SrCaS2 (R-3m) was studied in PBEsol, where its bulk elastic modulus equals 57 GPa.
Within PET-OMat-S (machine-learned potential), InGa₂AlN₂As₂ (Pm, monoclinic) (at p = 6 GPa) (remark: without LO-TO splitting) is found to have a top zone-centre optical mode of 590 cm^-1.
Fr₂AgGaF₆ (Fm-3m, cubic) ((111) in-plane biaxial strain of -1.5%) was studied in HSE03, where its lowest zone-center optical phonon frequency (negative if imaginary) equals 56.41 cm^-1.
Within PBEsol, Ga2SiSe (I-42d) (-1% biaxial strain in the (100) plane) is found to have an elastic strain energy of 1.348 meV per atom and a mean biaxial stress (tension positive) of -0.952 GPa.
Within MACE-MPA-0+D3(BJ) (machine-learned potential), H₂HgNCl (Pmma, orthorhombic) (+0.5% axial strain in the [010] direction) is found to have a lowest zone-center optical phonon frequency (negative if imaginary) of 38.74 cm^-1.
Measurements on unstrained W (Im-3m) find a volume of 15.85 Å³/atom (298 K, diffraction). alpha-tungsten (+1.5% axial strain in the [110] direction) was studied in PET-MAD-S 1.6 (machine-learned potential), where its volume per atom equals 16.0 A^3/atom.
3R-tungsten diselenide ((0001) in-plane biaxial strain of -0.5%) was studied in PET-OMAD-S+D3(BJ) (machine-learned potential), where its elastic strain energy equals 0.844 meV per atom and its mean biaxial stress (tension positive) equals -1.390 GPa.
Within r2SCAN, Ag₃InGa₂O₆ (C2/m, monoclinic) (remark: doubtful) is found to have a direction-averaged hole mass mh (harmonic mean) of 0.738 m₀.